First-principles data

## Sc$_2$Rh$_4$ZnSn in #166, Al on the Zn site, 1 in 4
HSE03 results
density of states within about 0.4 eV of the Fermi energy: 0.328 states/eV per atom

## Ta$_3$W$_2$Ru in #123, (110)-oriented surface, 6.8 Å film
r2SCAN results
E$_{surf}$: 3.16 J/m²

## Mg$_5$PdAg$_4$ in #123, (110)-oriented surface, 9.2 Å film
SOGGA results
density of states within about 0.2 eV of the Fermi energy: 0.446 states/eV per atom

## TaNb$_2$W$_3$Al$_2$ in #5
PET-OMAD-S (machine-learned potential) results
transverse sound velocity v$_t$ of the polycrystalline aggregate: 2.652 km s⁻¹
Debye temperature from elastic constants: 349.8 K

## Mg2Zn4Se3Te3 in Cm, Bi substituting for Te (next to 4 Zn), 1 in 9
HSE06 results
remark: doubtful
energy of substitution: 2.41 eV

## EuZnSbF, (100)-oriented film, about 8 Å thick
HSEsol results
calculated energy band gap: 0.91 eV

## ordered In$_{0.375}$Al$_{0.625}$P$_{0.125}$As$_{0.875}$ in #6, neutral missing In atom (site 2 of 3), 32-atom cell, from the pure elements
LDA results
remark: doubtful: it includes the strain energy of another functional's geometry
E$_{form}$: 3.65 eV

## PtNi$_2$ in #12
PBEsol+DMFT results
largest long-lived d-shell local moment in the paramagnetic state: 0.342 μ_B
largest instantaneous d-shell moment m$_{inst}$: 1.061 μ_B
mass enhancement m*/m: 1.905

## AgAuAl$_2$O$_4$ in #187, (11$\bar{2}$0)-oriented surface, 5.8 Å film
mBEEF results
remark: doubtful: it includes the strain energy of another functional's geometry
E$_{surf}$: 1.06 J/m²

## Sr3NBi in Pm-3m, As substituting for N, 1 in 7
GW (G0W0 from r²SCAN) results
calculated widest band gap in the vicinity of the Fermi level: 0.517 eV
calculated HOMO-LUMO gap: 0.517 eV
observed: undoped Sr3NBi (Pm-3m): band gap 0.89 eV (powder, diffuse reflectance)

## Fr$_2$PtH$_2$ in #139, (100)-oriented surface, 6.6 Å film
HISS results
remark: doubtful: it includes the strain energy of another functional's geometry
E$_{surf}$: 0.54 J/m²

## MgVCo$_2$ in #123, (110)-oriented surface, 8.1 Å film
r2SCAN results
remark: doubtful
workfunction: 4.42 eV

## Ta$_3$W$_2$Mo in #6, neutral missing Ta atom (next to 4 Mo, 4 Ta and 6 W), 36-atom cell
HSE06 results
density of states within about 0.4 eV of the Fermi energy: 0.637 states/eV per atom

## HfPtSe$_2$Te$_2$ in #8
r²SCAN+D3(BJ)-ATM results
density of states within about 0.2 eV of the Fermi energy: 0.136 states/eV per atom

## YMnPdSi$_2$ in #119, (100)-oriented surface, 8.0 Å film
HSE06 results
net magnetization: 0.85 μB/atom

## MgCoO$_3$ in #148, (0001)-oriented surface, 18.0 Å film
r²SCAN+rVV10 results
max. atomic spin moment m$_s$: 0.745 μ_B